Calculated properties

[r²SCAN] Y2InCu (P4/mmm): bulk modulus = 68 GPa
[PBE] CdSnO3 (C2/m, No. 12): bulk modulus = 88 GPa; vs experiment: CdSnO3 (phase not stated): bulk modulus 185 GPa
[GFN1-xTB (tight binding)] ordered Ge0.375Sn0.25Si0.375 (Cm, No. 8): bulk modulus = 74 GPa
[PET-MAD-S 1.6 (machine-learned potential)] TaW2MoP4 (Pmm2, No. 25): bulk modulus = 214 GPa
[SevenNet-0 (machine-learned potential)] InAlSbBi (R3m, No. 160): bulk modulus = 36 GPa
[r²SCAN] L12 PtAu3: bulk modulus = 179 GPa
[SevenNet-l3i5 (machine-learned potential)] TiVO4 (Pc, No. 7): bulk modulus = 189 GPa
[MACE-MPA-0 (machine-learned potential)] SnSi2S5O (P1, No. 1): bulk modulus = 29 GPa
[PBEsol] Ge2SeTe (Cm): bulk modulus = 47 GPa; vs experiment: Ge2SeTe (alloy, R3m): bulk modulus 43 GPa (synchrotron powder XRD in a diamond anvil cell)
[PBE] GaAl2N2As (P2_1, No. 4): bulk modulus = 129 GPa
[SevenNet-l3i5 (machine-learned potential)] B1 HfN: bulk modulus = 260 GPa; vs experiment: bulk modulus 306 GPa (rock salt)
[SevenNet-0 (machine-learned potential)] La4BiSb (I4mm): bulk modulus = 52 GPa
[PET-OMat-S (machine-learned potential)] AlInGaTe2S2 (Pm): bulk modulus = 23 GPa
[PET-OMat-S (machine-learned potential)] ScTi3N4 (Cmmm): bulk modulus = 250 GPa
[PBEsol] Li3Ga2AlO6 (C2/m, No. 12): bulk modulus = 138 GPa
[MACE-MPA-0 (machine-learned potential)] AlIn3PAs2Sb (Pm, No. 6): bulk modulus = 56 GPa